Simulation summary

crystal & space group & case & theory & calculated Eg (direct) [eV] & experiment \\
\hline
Al2PBi & #122 & +1.5% [001] uniaxial strain & DSH & 1.562 & - \\
Mg3Te2Se & #71 & - & DD-RSH-CAM+SOC & 1.278 & - \\
chalcopyrite AgAlSe2 & I-42d & - & evGW0@PBEsol & 2.355 & band gap 2.55 eV (chalcopyrite) \\
Sr2MgSe3 & #71 & with the lattice vectors of Ca2MgSe3 & LAK & 3.190 & - \\
FrNa2AsS4 & #121 & (100) plane strained biaxially by +0.75% & r2SCANh & 3.224 & - \\
hafnium oxide & #31 & under +1.12% shear between [100] and [010] & GW (G0W0@LDA) & 5.940 & unstrained HfO2 (phase not stated): smallest direct gap 5.9 eV \\
RbAgS & #194 & - & evGW@r2SCAN & 1.425 & - \\
ordered In0.5Ga0.5P & #65 & - & B1WC & 1.826 & In0.5Ga0.5P (alloy, F-43m): band gap 1.9 eV (295 K) \\
BeZnS2 & P-4m2 & -3% biaxial strain in the (001) plane & HSE06 & 4.315 & - \\
CaSc2ZrO6 & #148 & - & DSH & 7.923 & - \\
Ag3NbS4 & #217 & - & DD-r2SCANH+SOC & 1.990 & - \\
HfSi2GeO8 & #35 & - & HSE06 & 4.647 & - \\
Sr2Zn2OSe2F2 & I4/mmm & - & HSE06 & 3.443 & - \\
AlBN2 & #156 & +1% equibiaxial strain in (0001), other strain components zero & rSCAN & 5.474 & - \\
ordered Cd0.25Zn0.75Te & #160 & - & revM06 & 3.316 & - \\
AlPO4 & P2/c & - & DD-RSH-CAM+SOC & 9.470 & - \\
ScAl2N3 & #119 & -1% [001] uniaxial strain & HSE06 & 3.637 & - \\
pyrite-type platinum pernitride & - & (001) plane strained biaxially by +2.4% & GW (G0W0@r2SCAN) & 1.726 & - \\
Rb2NaP & P63/mmc & +1.5% biaxial strain in the (0001) plane & DD-RSH-CAM & 1.115 & - \\
ordered Cd0.25Zn0.75S0.25Se0.75 & #156 & - & PBEsol+D3(BJ) & 0.727 & - \\
FrRbAg2Te2 & #164 & with the lattice vectors of FrKAg2Te2 & r2SCANh & 1.469 & - \\
scandium niobate & #88 & - & HSE06 & 5.325 & ScNbO4 (P2/c): optical gap 4.8 eV (from a fit with excitons, not a Tauc plot, at room temperature, by diffuse reflectance, on a powder) \\
AgCuCo2O4 & #187 & with the lattice vectors of AgCuFe2O4 & HSE03 & 2.734 & - \\
Ga2AlPAs2 & P3m1 & +1.5% biaxial strain in the (0001) plane & HSE06 & 1.827 & - \\